Calculated properties

RbCsMg2F6 (space group P4/mmm) by PET-MAD-S 1.6 (machine-learned potential) (remark: without LO-TO splitting) → highest zone-center phonon 434 cm⁻¹
wurtzite CdS (space group P63mc) by r2SCAN → computed band gap 1.63 eV; vs measured: band gap 2.4 eV (295 K)
RuNbMo2O10 (space group P4mm) by PBE (remark: doubtful) → volume 13.7 Å³ per atom
Bi2Sb2S3Te3 (space group R3m) by SevenNet-0+D3(BJ) (machine-learned potential) → shear modulus (Hill average) 11.41 GPa, Young's modulus (Hill average) 31.48 GPa, Poisson's ratio (Hill average) 0.380
BaInH3 (space group Pm-3m) by LDA → density of states within about 0.2 eV of the Fermi level 0.396 states/eV per atom
CdAg7 (space group Cmmm), +1% (010) biaxial strain by PET-OMat-S (machine-learned potential) → volume 18.3 Å³ per atom
Sn3Zr3N8 (space group R3) by PBE → electron effective mass 0.29 electron masses
HfSSe (space group C2/m), under +3.6% shear between [010] and [100] by PBE+D3(BJ) → hole mass (harmonic mean over directions) 0.275 m_e, energy relative to the unstrained cell 1.642 meV/atom, shear stress 0.648 GPa
cubic SrTiO3 (space group Pm-3m) by PET-OMat-S (machine-learned potential) → lowest optical phonon at the zone centre (negative if imaginary) -131.0 cm⁻¹
Na2H8AsPO10 (space group Pm), 3 GPa by LAK (remark: doubtful: the cell isn't fully relaxed) → volume 9.1 Å³ per atom
L12 PdAu3 (space group Pm-3m) by PBEsol → formation energy -0.08 eV per atom; vs measured: PdAu3 (alloy, Fm-3m): formation enthalpy -32 kJ/mol, or -0.082 eV/atom (298 K, direct reaction calorimetry)
BSi2N (space group Pmm2) by LDA → computed band gap 0.00 eV
Ir2Pd (space group I4/mmm), -3% uniaxial strain along [001] by PBE → lowest optical phonon at the zone centre (negative if imaginary) 130.5 cm⁻¹
Ni2Pd2SiGe3 (space group Pm), -3% (001) biaxial strain by SevenNet-0 (machine-learned potential) → volume 14.5 Å³ per atom
WN (space group P63mc), -1.2% (0001) biaxial strain by PBE → volume 11.7 Å³ per atom; vs measured: unstrained WN (P-6m2): volume 10.23 Å³/atom (diffraction)
rock salt NaH, -0.75% (001) biaxial strain by PBEsol → volume 13.6 Å³ per atom; vs measured: unstrained NaH (Fm-3m): volume 14.53 Å³/atom (diffraction)
alpha-EuB2O4 by PBE+U → lattice constant a 12.12 Å, lattice constant b 4.389 Å, lattice constant c 6.761 Å; vs measured: a = 12.063 Å (powder XRD, on the paper's own axes)
AlInCu2O4 (space group C2/m), -0.5% (001) biaxial strain by r2SCAN → energy relative to the unstrained cell 0.569 meV/atom, mean in-plane stress, positive in tension -1.553 GPa
tetragonal ZrO2, under uniaxial strain of +3% in the [001] direction, other dimensions fixed by rigid-ion Morse (force field) (remark: doubtful: this method may have relaxed the cell to another structure than the given one; without LO-TO splitting) → highest zone-center phonon 707 cm⁻¹; vs measured: unstrained ZrO2 (tetragonal, P42/nmc): highest zone-centre phonon 648 cm⁻¹ (powder, Raman spectroscopy)
MoSiC2 (space group R3m), -1.2% (10-10) biaxial strain by PBE → volume 11.6 Å³ per atom
Ti2Ag5F13 (space group C2/m) by PBEsol → formation energy -2.13 eV per atom
BiIn2Se4 (space group P4/nnc) by LDA → hole mass (harmonic mean over directions) 0.565 m_e
Sc5AlN6 (space group C2/m) by r2SCAN → formation energy -2.03 eV per atom
ordered Cd0.5Zn0.5O (space group P3m1), +2.4% (0001) biaxial strain by PET-OMAD-S (machine-learned potential) → energy relative to the unstrained cell 7.215 meV/atom, mean in-plane stress, positive in tension 3.211 GPa
Pt2Zr2Te3Se5, 2D slab by HSE06 (remark: doubtful: the step to a band edge, which was taken from another method's bands, may not hold here) → computed band gap 0.43 eV
Pt2GeSi (space group Pmn21), at 10 GPa by PBEsol → longest distance from Si to its first shell of neighbours 2.557 Å, change in volume -4.751 %
La2FeScO6 (space group R-3), +1.5% uniaxial strain along [0001] by WC → largest spin moment on one atom 3.919 μB
ReSnS4 (space group P3m1), 1.5 GPa by LDA → computed band gap 0.00 eV
SnSiO4 (space group Cc) by PBE → volume 21.5 Å³ per atom
TiZrHf2O8 (space group Amm2) by PBE → lattice constant a 3.570 Å, lattice constant b 7.104 Å, lattice constant c 10.54 Å, density 7.754 g/cm³, mean distance to the nearest neighbour 2.007 Å
VTa3O10 (space group Pm), 10 GPa by GLLB-SC → hole mass (harmonic mean over directions) 2.679 m_e
HfSi2 (space group Immm) by PBE → density of states within about 0.2 eV of the Fermi level 0.561 states/eV per atom, mean Fermi velocity 5.836 10⁵ m/s